At the HSE06 hybrid DFT level, a bismuth atom occupying a calcium lattice site (Bi$_\text{Ca}$) in orthorhombic perovskite calcium titanium trioxide (dopant: Bi, 12.5%) (remark: doubtful: the moment doesn't fit the electron count, so bands are partly filled on this k-mesh) shows a calculated largest eigenvalue gap in the neighborhood of the Fermi level of 3.307 eV, a calculated electronic gap between occupied and empty levels of 0.000 eV, a net magnetic moment of the simulation cell (spin only) of 0.500 μB and a largest local spin magnetic moment μ$_{spin}$ of 0.071 μB. As measured, undoped CaTiO3 (Pnma) has a band gap of 3.51 eV (powder, 295 K, UV-vis).
According to HISS, layered antiperovskite Na$_4$OI$_2$(100) surface (d$_{slab}$ = 4.6 Å) has a calculated minimum direct energy gap of 3.956 eV.